* Ag2HgI4 (space group P2/m): HSE06+D3 calculated Eg^dir 1.62 eV, calculated energy gap including spin-orbit interaction 1.45 eV, density ρ 6.46 g/cm^3, energy above the convex hull of competing phases 24 meV atom⁻¹ [expt.: Ag2HgI4 (I-4): band gap 2.45 eV (nanostructure, diffuse reflectance), density 6.1 g/cm³ (298 K)]
* O9Sr3V2 (space group Cm): r2SCAN meta-GGA mean atomic volume 13 A^3/atom